Calculated properties

When Li5Co3O8 (space group R-3m) is calculated with r2SCAN meta-GGA (remark: the magnetic order is undecided), the net magnetic moment μ is 0.12 μB per atom.

We ran r2SCAN+U on Cu4CoO5 (space group C2/c) and found that its formation enthalpy is -0.87 eV/atom.

When Li3NbO4 (space group P2/c) is calculated with r2SCAN meta-GGA, the calculated smallest direct gap is 4.47 eV.

When WCl4 (space group C2) is calculated with a test of r2SCAN+U+rVV10's magnetic order (no splitting calculated), the average altermagnetic spin splitting (HSE06) is 0.000 eV.

When Fe2P (P-62m) is measured, the saturation moment per atom is 0.9567 μB (hexagonal Fe2P type, magnetisation). We ran r2SCAN meta-GGA on Fe2P (space group P-62m) and found that its net magnetic moment μ is 1.05 μB per atom.

When Ni2Se3 (space group Cmc2_1) is calculated with r2SCAN meta-GGA (remark: the magnetic order is undecided), the maximum on-site magnetic moment is 0.25 μ_B, the magnetization is 0.00 T, the magnitude of the spin polarisation P at the Fermi energy is 0.0 % and the energy gain of the FM state over the most stable alternative spin configuration is -1 meV per magnetic atom.

We ran r2SCAN meta-GGA on Mn4OF6 (space group P4_2/nmc) and found that its atomic volume is 11.9 Å^3/atom.

We ran HSEsol on ZnPtS2 (space group P4_2/mmc) and found that its calculated smallest direct gap is 2.50 eV, its mass per unit volume is 7.17 g/cm³ and its formation energy ΔE_cp relative to the most competing phases is 88 meV atom⁻¹.

When NiCr2SiO6 (space group P-1) is calculated with DFT (PBEsol), the formation enthalpy is -1.88 eV/atom.

We ran DFT (PBE) on MgOsB (space group Fddd) and found that its net magnetic moment μ is 0.00 μB per atom.

When CsBi2GaO5 (space group C2/m) is calculated with r2SCAN meta-GGA, the formation enthalpy is -1.56 eV/atom.

Experimentally, GaN (2H, P63mc) has a band gap of 3.39 eV (300 K). Experimentally, GaN (wurtzite, P63mc) has a density of 6.15 g/cm³ (300 K). We ran r2SCANh on GaN (space group P3m1) and found that its calculated smallest direct gap is 2.48 eV and its mass per unit volume is 6.16 g/cm³.